{"formula": "Rb5AgTe3", "sg": "P-62m, No. 189", "case": "under 4 GPa", "xc": "LDA", "cell volume per atom [Å³/atom]": 34.1}
{"formula": "Cs2TiF6", "sg": "P-3m1", "case": "-2.4% uniaxial strain along [1-100]", "experiment": "unstrained Cs2TiF6 (P-3m1): volume 18.59 Å³/atom (295 K, diffraction)", "xc": "LDA", "cell volume per atom [Å³/atom]": 16.7}